Simulation summary

crystal & space group & system & method & remark & result & experiment \\
\hline
Ge$_{3}$Si$_{3}$N$_{8}$ & Pm & Al atom occupying a Si lattice site ($\mathrm{Al_{Si}}$) (site 3 of 3), 1 in 6 & DFT-PBEsol & - & a 7.933 Å; lattice constant b 3.020 Å; lattice parameter c 7.912 Å; average distance from the dopant site to its 4 nearest neighbors 1.863 Å; volume change per atom 1.682 % & - \\
defect chalcopyrite cadmium thioaluminate & - & neutral Al vacancy ($\mathrm{V_{Al}}$) (site 1 of 2), 35-atom cell, from the pure elements & MACE-MPA-0 (machine-learned potential) & - & defect formation energy 5.32 eV & - \\
TaNbAs$_{2}$P$_{2}$ & Cm & - & LAK & - & density of states N(E) averaged over approximately E$_{F}$ ± 0.4 eV 0.092 states/eV per atom & - \\
CaCl2-type calcium bromide(001) & - & 10.8 Å film & PBE+D3(BJ) & - & ionization potential 6.30 eV & - \\
MoNi & P4/mmm & - & DFT-PBEsol & - & cell volume per atom 12.7 Å^3/atom & - \\
rhombohedral perovskite lanthanum gallate(11$\bar{2}$0) & - & 5.6 Å film & RPBE & doubtful: it includes the strain energy of another functional's geometry & surface energy 0.78 J/m^2 & - \\
yttrium(III) oxide (Y$_{2}$O$_{3}$) & R$\bar{3}$c & (0001) face, 14.9 Å film & DFT-PBEsol & - & computed smallest direct gap 2.496 eV & bulk Y2O3 (cubic bixbyite, Ia-3): optical gap 5.71 eV (powder, diffuse reflectance) \\
HgZnSe$_{2}$ & P6$_{3}$mc & - & DFT-PBE & - & incompressibility 48 GPa & - \\
wurtzite SnC & P63mc & Al substituting for Sn, 1 in 18 & DFT-PBEsol & - & ΔE$_{sub}$ -0.54 eV & - \\
B2 nickel monoaluminide & Pm$\bar{3}$m & - & EAM (force field) & - & cell volume per atom 11.4 Å^3/atom & volume 11.96 Å³/atom (diffraction) \\
Ni$_{2}$GeSi(010) & P2$_{1}$/m & 6.8 Å film & DFT-PBE & - & workfunction 4.62 eV & - \\
WMoGeSi3 & P4mm & - & PW91 & - & density of states N(E) averaged over approximately E$_{F}$ ± 0.2 eV 0.104 states/eV per atom & - \\
monoclinic zirconium oxide(010) & - & 10.5 Å film & DFT (LDA) & - & EA 1.86 eV & ZrO2 (phase not stated): electron affinity 2.07 eV \\
Au$_{5}$CuSn$_{6}$(10$\bar{1}$0) & P$\bar{3}$m1 & 11.2 Å film & PET-OMAD-S (machine-learned potential) & - & surface energy 0.69 J/m^2 & - \\
CoPt$_{2}$Cu(110) & Pmmm & 8.6 Å film & DFT-r2SCAN & - & workfunction 5.12 eV & - \\
Mg3Sn2PbS3Se3 & Cm & - & DFT-r2SCAN & - & hole effective mass m$_{h}$* harmonically averaged over directions 0.306 m₀ & - \\